{"compound": "Bi₃NF₆", "space_group": "Pbcm, orthorhombic", "method": "r2SCAN meta-GGA", "band gap E_g neglecting spin-orbit coupling (r2SCAN) [eV]": 3.26}
{"compound": "K₃Rh₃NpS₈", "space_group": "R3̄m, rhombohedral", "method": "r2SCAN meta-GGA", "magnitude of the Np spin magnetic moment with spin-orbit coupling [μB]": 2.74}
{"compound": "LaAlSe₃", "space_group": "C2/m, monoclinic", "method": "r2SCAN+rVV10", "shear modulus [GPa]": 26.6, "elastic modulus (E) [GPa]": 68.9, "transverse contraction ratio": 0.30, "ρ_calc [g/cm3]": 5.10, "bulk modulus −V(∂P/∂V) [GPa]": 54.4, "universal anisotropy index (5G_V/G_R + K_V/K_R − 6)": 0.60}
{"compound": "Li₂CdFeF₆", "space_group": "P1, triclinic", "method": "r2SCAN+U shifted to the HSE06 gap", "direct optical absorption onset E_onset at 1 μm⁻¹ [eV]": 5.74, "computed absorption threshold measured from the band-gap energy [eV]": 3.11, "direct optical absorption onset E_onset at 10 μm⁻¹ [eV]": 7.05, "linear absorption coefficient (direct transitions, 589 nm) [per μm]": 0.00, "ideal PCE at 0.5 μm absorber thickness (direct transitions only) [%]": 0.2}
{"compound": "C₄H₃₂Ca₃O₂₆P₂", "space_group": "P1̄, triclinic", "method": "r2SCAN+rVV10", "average volume per atom [Å^3/atom]": 8.6, "measured": "volume = 8.93 Å³/atom (150 K, diffraction)"}
{"compound": "Sc₆CO₃N₂", "space_group": "C2/m, monoclinic", "method": "r2SCAN meta-GGA", "average volume per atom [Å^3/atom]": 11.4}
{"compound": "La4NiS7", "space_group": "C2/m", "method": "r2SCAN meta-GGA", "ΔE_f [eV atom⁻¹]": -2.07}
{"compound": "Ca2Rh2Zn3", "space_group": "C2/m", "method": "r2SCAN meta-GGA", "bare conduction-electron plasma energy E_p [eV]": 4.39, "lowest principal unscreened plasma frequency [eV]": 3.50, "lowest plasmon energy [eV]": 11.12, "Q_LSP (−ε′/ε″) at 633 nm": 0.48, "solar absorptance of an opaque sample [%]": 38, "fraction of daylight transmitted by a 10-nm-thick film [%]": 37}
{"compound": "Sr₄N₂BrCl", "space_group": "P2/m, monoclinic", "method": "r2SCAN meta-GGA", "ΔE_f [eV atom⁻¹]": -1.59}
{"compound": "LiNb₄O₆", "space_group": "Pmmm, orthorhombic", "method": "r2SCAN meta-GGA", "shear modulus [GPa]": 95.0, "elastic modulus (E) [GPa]": 245, "transverse contraction ratio": 0.29, "ρ_calc [g/cm3]": 5.59, "bulk modulus −V(∂P/∂V) [GPa]": 193, "universal anisotropy index (5G_V/G_R + K_V/K_R − 6)": 2.0}
{"compound": "CaCoSi", "space_group": "P4/nmm, tetragonal", "method": "r2SCAN+rVV10", "ε′(633 nm)": -3.7, "imaginary part of the dielectric function at 633 nm": 12}
{"compound": "TaWRh₆", "space_group": "P4/mmm, tetragonal", "method": "r2SCAN meta-GGA", "absorption cross section per unit volume of a small sphere in water from 400 to 700 nm [μm²/μm³]": 6.2, "absorption cross section per unit volume of a small sphere in water from 700 to 1350 nm [μm²/μm³]": 2.4}
{"compound": "PdGa₃", "space_group": "Cmcm, orthorhombic", "method": "r2SCAN meta-GGA", "intensity reflection coefficient at 450 nm [%]": 71, "intensity reflection coefficient at 550 nm [%]": 65, "intensity reflection coefficient at 633 nm [%]": 64, "intensity reflection coefficient at 650 nm [%]": 64}
{"compound": "L21 Ni₂ZrIn", "method": "r2SCAN meta-GGA", "C11 [GPa]": 210, "C12 [GPa]": 126, "C44 [GPa]": 73.9}
{"compound": "Ba2InBiO", "space_group": "P21/m", "method": "r2SCAN+rVV10", "mean Bader effective charge Q_B of Ba [e]": 1.35, "mean Bader effective charge Q_B of In [e]": 0.05, "mean Bader effective charge Q_B of Bi [e]": -1.36, "mean Bader effective charge Q_B of O [e]": -1.39}
{"compound": "EuZn2Ge2", "space_group": "P4/nmm", "system": "151Eu Mössbauer spectrum", "method": "r2SCAN meta-GGA", "Eu isomer shift δ (vs. EuF₃) [mm/s]": -11.0, "e²qQ for Eu [mm/s]": 4.69, "Eu-site V_zz [×10²¹ V/m²]": 3.73, "europium electric field gradient (EFG) asymmetry parameter": 0.00}